DFT results

Task: estimate the DFT (r2SCAN) result for stishovite (silica) (P4₂/mnm).
Answer: computed electronic band gap 6.51 eV
In the lab, it shows an optical gap of 8.75 eV (single crystal, 290 K, optical absorption threshold).